Simulation summary

crystal & space group & system & method & remark & formation energy per atom [eV atom⁻¹] & experiment \\
\hline
InBa₄O & I4₁/a, no. 88 & - & r²SCAN+rVV10 & - & -1.08 & - \\
Cu₄TiHf₂Si₄ & Immm, no. 71 & - & r2SCAN & - & -0.50 & - \\
GaInSc₅N₇ & R3m, no. 160 & - & PBEsol & - & -1.48 & - \\
Y3Pt2Ni & P21/m & - & r2SCAN & - & -1.05 & - \\
PbCs₂O₂ & P-1, no. 2 & - & PBEsol & - & -1.27 & - \\
Te₆As₇P & Pm, no. 6 & - & LDA & doubtful: it includes the strain energy of another functional's geometry & 0.04 & - \\
scandium(III) oxide (Sc₂O₃) & R-3c, no. 167 & - & HSE06 & - & -3.75 & Sc2O3 (Ia-3): formation enthalpy = -1910.6 kJ/mol \\
Bi₄Pb₈I₃Br & R-3m, no. 166 & - & PET-MAD-S 1.6 (machine-learned potential) & - & -0.35 & - \\
Zn₉Hf₂Sc & C2/m, no. 12 & - & MS0 & doubtful: it includes the strain energy of another functional's geometry & -0.28 & - \\
Sn₂Sc₃Si₃ & P-62m, no. 189 & - & PET-OMAD-S (machine-learned potential) & - & -0.52 & - \\
Pb₃Ca₂As₃O₁₂Br & P6₃/m, no. 176 & - & HSE06 & - & -1.76 & - \\
Ag3LaGa2O6 & C2/m & - & LDA & doubtful: it includes the strain energy of another functional's geometry & -1.65 & - \\
indium(II) telluride (InTe) & Pnnm, no. 58 & - & r2SCAN & - & -0.38 & InTe (I4/mcm): formation enthalpy = -17.2 kcal/mol (298 K) \\
L12 CuAu₃ & - & - & PBEsol & - & -0.03 & CuAu3 (phase not stated): formation enthalpy = -16.1 kJ/mol (298 K) \\
CrTaN & P31m, no. 157 & - & r²SCAN+rVV10 & doubtful: it includes the strain energy of another functional's geometry & -0.60 & - \\
M-type yttrium orthotantalate & - & - & LDA & doubtful: it includes the strain energy of another functional's geometry & -3.65 & formation enthalpy = -2067 kJ/mol (powder, 298 K, oxide melt solution calorimetry) \\
SnLi₂S₃ & Cc, no. 9 & - & rSCAN & doubtful: it includes the strain energy of another functional's geometry & -1.06 & - \\
ZrMgLi₂Se₃S & Pm, no. 6 & - & PBEsol & - & -1.35 & - \\
AlMnTe₄ & P2/m, no. 10 & - & mBEEF & doubtful: it includes the strain energy of another functional's geometry & -0.31 & - \\
RbK5AsBi & P-6m2 & - & PBEsol & - & -0.32 & - \\
BiInS & C2/m, no. 12 & isolated sheet, thickness 1 layer & MS-PBEl & doubtful: it includes the strain energy of another functional's geometry & -0.28 & - \\
GaPt₂CaSi & P4/nmm, no. 129 & - & r²SCAN+D3(BJ)-ATM & - & -1.02 & - \\
CsCuAs & C2/m & - & r2SCAN & - & -0.39 & - \\
Mg3CuAl3Ge2 & P-62m & - & PBEsol & - & -0.19 & - \\
ZnRb₂AsH & P2₁/m, no. 11 & - & BEEF-vdW & doubtful: it includes the strain energy of another functional's geometry & -0.36 & - \\
K₆AsBi & P-6m2, no. 187 & - & SCAN+rVV10 & - & -0.43 & - \\
BaSr3RhAu & Pmm2 & - & r2SCAN & - & -0.38 & - \\
6H-Ta₂Ba₄O₉ & P6₃/m, no. 176 & - & HSE06 & doubtful: it includes the strain energy of another functional's geometry & -3.10 & - \\
Zn₂SrP₂ & I4/mmm, no. 139 & - & HSE06 & - & -0.71 & - \\
Sc6ZnSe5 & C2/m & - & HSE06 & doubtful: it includes the strain energy of another functional's geometry & -1.54 & - \\
VNbSnS₆ & P3m1, no. 156 & - & r²SCAN+rVV10 & doubtful: it includes the strain energy of another functional's geometry & -0.92 & - \\
MgLu3Rh3Zn2 & Amm2 & - & PET-OMAD-S (machine-learned potential) & - & -0.67 & - \\